Computed values

ordered AlAs$_{0.8}$Sb$_{0.2}$ (Imm2), under biaxial strain of +3.6% in the (001) plane, other dimensions fixed by DFT-LDA -> strain energy per atom 27.57 meV/atom, direction-averaged in-plane stress σ$_{ip}$ (positive for tension) 4.886 GPa
In7Te10 (R32), at 4.5 GPa by evGW0@PBEsol -> calculated energy band gap 1.49 eV
Mo$_2$V$_4$MnTi (Pmmn) by DFT (r2SCAN) -> longest Ti–X distance (X = first-shell neighbor) 3.095 Å
Al$_3$Co$_3$NbTa (P4mm) by hybrid DFT (HSE06) -> calculated energy band gap 0.00 eV
gray tin (Sn) by MACE-MPA-0 (machine-learned potential) -> cell volume per atom 35.8 Å^3/atom; vs experiment: volume 34.19 Å³/atom (diffraction)
Al$_2$CoFe$_4$ (R-3m), 2 GPa by PBEsol+SOC -> density of electronic states g(E) within roughly 0.2 eV on either side of the Fermi level 0.864 states/eV per atom, highest spin magnetic moment among all atomic sites 2.032 μ_B, largest single-atom μ$_{orb}$ (magnitude) 0.044 μ_B
FeB-type TiSi, +1.2% shear deformation between [001] and [100] by DFT-LDA -> density of electronic states g(E) within roughly 0.2 eV on either side of the Fermi level 0.320 states/eV per atom
MgCdHg4S6 (Cm), -0.8% uniaxial strain along [100] by hybrid DFT (HSE06) -> cell volume per atom 25.3 Å^3/atom
orthorhombic CuSrO$_2$, under uniaxial strain of +2% in the [010] direction by DFT (PBEsol) (remark: doubtful) -> cell volume per atom 13.2 Å^3/atom
Pt$_2$VS$_6$ (P-3m1) by TM (remark: doubtful: it includes the strain energy of another functional's geometry) -> formation energy from the elements -0.55 eV atom⁻¹
Pt$_2$HfSe$_5$Te (Cm) by optB88-vdW (remark: doubtful: it includes the strain energy of another functional's geometry) -> formation energy from the elements -0.59 eV atom⁻¹
MgPb$_4$S$_3$Se$_2$ (I4mm), +1.5% shear deformation between [100] and [001] by DFT (PBEsol) (remark: doubtful) -> electron effective mass 0.24 mₑ